In the lab, ScNbO4 (monoclinic wolframite-type, P2/c) shows a band gap of 4.8 eV (powder, UV-vis diffuse reflectance). GW (G0W0@PBE) gives ScNbO4 (P-4m2) a theoretical E_g (direct) of 3.216 eV.

PBE+rVV10L predicts that an ultrathin sheet of MoZrTiS6 has a formation energy per atom of -1.09 eV atom⁻¹.

GGA-PBEsol gives CoNiSi2 (Pmm2) a net spin moment of 0.07 μB per atom.

GGA-PBEsol gives ordered Sn0.5Ge0.25Si0.25O2 (C2) (-3% strain applied along the [100] axis) an a-axis length of 6.804 Å, a length of lattice vector b of 7.028 Å, a unit cell dimension c of 7.710 Å, a theoretical density of 4.199 g/cc, a mean distance to the closest neighbouring atom of 1.743 Å and a shortest O–neighbor distance in the first coordination shell of 1.639 Å.

MACE-MPA-0+D3(BJ) (machine-learned potential) gives GaAl2B2As5 (Imm2) a formation energy per atom of -0.10 eV atom⁻¹.

PET-MAD-S 1.6 (machine-learned potential) predicts that GaBP2 (P3m1) has a volume per atom of 15.7 Å³/atom.

EAM (force field) gives CuAl3 (Pm-3m) a polycrystalline longitudinal sound velocity of 6.383 km/s, a polycrystalline transverse sound velocity of 3.219 km/s and an elastic Debye temperature θ_D of 430.3 K.

GGA-PBEsol gives Ba2SrTi3O9 (Cm) (+1.5% (001) biaxial strain) a maximum distance from Ba to its first-shell neighbors of 2.956 Å and an out-of-plane strain normal to (001) of -1.127 %.

PBE+D3(BJ) predicts that TiMoS2Se2 (P3m1) has a theoretical density of 5.327 g/cc, a mean distance to the closest neighbouring atom of 2.463 Å, an a-axis length of 3.280 Å, a unit cell dimension c of 24.49 Å and an average nearest-neighbor distance at the 6-coordinate Ti site of 2.496 Å.

GGA-PBEsol gives trigonal Mg3As2 (-2% (10-10) biaxial strain) a min. optical phonon freq. at Γ (imag. as negative) of 110.0 1/cm.

As measured, SnO2 (P42/mnm) has a band gap of 3.6 eV (bulk). GGA-PBE gives SnO2 (P3221) a theoretical E_g (direct) of 1.934 eV.

PET-OMAD-S (machine-learned potential) gives ordered WSe0.5Te1.5 (P21/m) (remark: doubtful: it includes the strain energy of another functional's geometry) a formation energy per atom of -0.19 eV atom⁻¹.

rVV10 gives Ta2NbCN2 (Pm) a formation energy per atom of -0.89 eV atom⁻¹.

GGA-PBE gives Mg2Cu5 (I4/mmm) (+1.5% (001) biaxial strain) a D(E) averaged from about 0.2 eV below to about 0.2 eV above E_F of 0.334 states/eV per atom and a direction-averaged in-plane stress σ_ip (positive for tension) of 1.143 GPa.

rev-vdW-DF2 gives Zn4SnSe4Te (R3m) a directionally averaged hole effective mass (harmonic mean) of 0.564 m₀.

GGA-PBEsol predicts that W2Cu (Fm-3m) (on the lattice of W2Ni) has a mean distance to the closest neighbouring atom of 2.474 Å and an average nearest-neighbor distance at the 8-coordinate Cu site of 2.474 Å.

PET-MAD-S 1.6+D3(BJ) (machine-learned potential) gives ordered In0.4Ga0.6N (C2) (-2% strain applied along the [010] axis) an E_strained − E_unstrained of 2.007 meV/atom and a stress along the uniaxial loading direction (positive for tension) of -2.423 GPa.

r²SCAN predicts that SrC2N2S2 (C2/c) (remark: doubtful) has a directionally averaged hole effective mass (harmonic mean) of 1.568 m₀.

GGA-PBE gives Ba2ZrSnO6 (P4/mmm) a volume per atom of 14.8 Å³/atom.

GGA-PBE gives MgZn2Te3 (P3m1) (P = 2 GPa) an a-axis length of 4.368 Å, a unit cell dimension c of 10.79 Å, a theoretical density of 5.011 g/cc and a mean distance to the closest neighbouring atom of 2.659 Å.

When unstrained K1.5Na0.5SO4 (P-3m1) is measured, the volume is 14.59 Å³/atom (diffraction). PET-OMAD-S (machine-learned potential) predicts that glaserite K1.5Na0.5SO4 (-1.2% (10-10) biaxial strain) has a volume per atom of 14.3 Å³/atom.

GGA-PBE predicts that Au2CuSn (P-6m2) has a formation energy per atom of 0.06 eV atom⁻¹.

MS2 predicts that ordered Sn0.5Ge0.5Se2 (I-4) (-0.75% (001) biaxial strain) has a CBM effective mass of 0.29 m₀.

r2SCAN+rVV10 predicts that CoVTe4 (P-6m2) has a D(E) averaged from about 0.2 eV below to about 0.2 eV above E_F of 0.491 states/eV per atom, a near-E_F spin polarization of 36.44 % and a highest spin magnetic moment among all atomic sites of 1.367 Bohr magnetons.

GGA-PBE predicts that Al2BAs3 (P3m1) has a compression modulus of 76 GPa.

Experiment gives MgTiO3 (R-3) a band gap of 3.7 eV (298 K). GW (G0W0@LDA) gives MgTiO3 (P4mm) a theoretical E_g (direct) of 5.363 eV.

SevenNet-l3i5 (machine-learned potential) predicts that alpha-quartz SiO2 (P3221) has a total-energy difference E − E_I-42d of 9.97 meV/atom.

r²SCAN gives GaAl2Sb3 (P3m1) (remark: without LO-TO splitting) a highest-frequency Γ mode without LO–TO splitting of 327 1/cm.

r²SCAN predicts that zinc-blende BP (F-43m) (-1.5% uniaxial strain along [111]) has an E_strained − E_unstrained of 3.583 meV/atom and a stress along the uniaxial loading direction (positive for tension) of -6.623 GPa.

vdW-DF-C09 predicts that a sheet of InSe has a CBM depth below vacuum of 4.32 eV.

LDA predicts that HgMnS2 (P3m1) (remark: not the ground state) has a net spin moment of 1.25 μB per atom.

LDA gives Li2SnMoO6 (R-3) an a-axis length of 5.040 Å, a unit cell dimension c of 13.90 Å, a theoretical density of 5.288 g/cc, a mean distance to the closest neighbouring atom of 1.919 Å, a shortest O–neighbor distance in the first coordination shell of 1.901 Å and a maximum distance from O to its first-shell neighbors of 2.044 Å.